[GGA-PBE] tetragonal ZrSi4Ge5 (I-4m2, no. 119) (remark: without LO-TO splitting): highest zone-center phonon = 378 cm-1
[PET-OMat-S (machine-learned potential)] hexagonal TiWCS (P-6m2, no. 187) (remark: without LO-TO splitting): highest zone-center phonon = 666 cm-1
[optB88-vdW] PbSe, sheet, +2.4% biaxial strain in its plane (remark: without LO-TO splitting): highest zone-center phonon = 170 cm-1
[PET-OMat-S (machine-learned potential)] RePdAgIn (F-43m), at 4 GPa (remark: without LO-TO splitting): highest zone-center phonon = 163 cm-1
[GGA-PBEsol] tetragonal NbAs (I41md, no. 109), on the lattice of NbP (remark: without LO-TO splitting): highest zone-center phonon = 315 cm-1 [experimental value: unstrained NbAs (non-centrosymmetric body-centred tetragonal (NbAs type), I41md): highest zone-centre phonon 268.2 cm⁻¹ (single crystal, 300 K, polarized micro-Raman)]
[GGA-PBEsol] monoclinic NaOH, +0.75% biaxial strain in the (010) plane (remark: without LO-TO splitting): highest zone-center phonon = 3663 cm-1
[SevenNet-0 (machine-learned potential)] hexagonal ZrSiC2 (P63mc, no. 186) (remark: without LO-TO splitting): highest zone-center phonon = 798 cm-1
[PET-OMAD-S (machine-learned potential)] SiGe (P3m1), +2% uniaxial strain along [0001], other dimensions held (remark: without LO-TO splitting): highest zone-center phonon = 465 cm-1 [experimental value: Si0.5Ge0.5 (diamond-type random alloy, Fd-3m): highest zone-centre phonon 490 cm⁻¹ (film, 300 K, Raman scattering)]
[PET-OMat-S+D3(BJ) (machine-learned potential)] hexagonal WMoS2Se2 (P-6m2, no. 187), +1% uniaxial strain along [1-100] (remark: without LO-TO splitting): highest zone-center phonon = 419 cm-1
[GGA-PBE] cubic LiPbTiH6 (F-43m, no. 216) (remark: without LO-TO splitting): highest zone-center phonon = 1606 cm-1
[GGA-PBEsol] trigonal BAlN2 (P3m1, no. 156) (remark: without LO-TO splitting): highest zone-center phonon = 1020 cm-1
[MACE-MPA-0+D3(BJ) (machine-learned potential)] orthorhombic AlVO4 (Cmmm, no. 65) (remark: without LO-TO splitting): highest zone-center phonon = 768 cm-1